Simulation summary

Ga2InP3 in P3m1 was studied in GFN1-xTB (tight binding), where its volume equals 23 Å^3/atom.
ordered Sc₀.₅In₀.₅N in P4/mmm, tetragonal (1/1 SL) was studied in DFT-PBEsol, where its formation energy per atom equals -0.9 eV atom⁻¹.
C3 Si2 Ti1 in P3m1, trigonal (-0.75% biaxial strain parallel to (0001)) was studied in DFT-HSE06, where its calculated band gap E_g equals 2.0 eV.
ordered Sr₀.₅Ca₀.₅Mg₂Sb₂ in C2/m, monoclinic was studied in revTPSS, where its formation energy per atom equals -0.8 eV atom⁻¹.
As measured, SrF2 (Fm-3m) has a thermal conductivity of 0.1 W/(cm K). cubic strontium fluoride was studied in PET-OMat-S (machine-learned potential), where its κ_l,avg (300 K) equals 6.096 W/mK and its average κ_L at 300 K (isotopically pure) equals 6.103 W/mK.
Within DFT-PBEsol, NiCuAl2 in P4/mmm is found to have a resistivity ρ at 300 K of 6 μΩ-cm.
In the lab, Al1 Ga2 N3 (alloy, P63mc) shows a band gap of 4.09 eV (film, photoluminescence peak). Al1 Ga2 N3 in I-4m2, tetragonal (with the lattice vectors of In₂AlN₃) was studied in DFT-PBE, where its calculated band gap E_g equals 0.9 eV.
otavite (CdCO3) in R-3c was studied in DFT-PBE, where its conduction-band effective mass equals 0.57 m_e.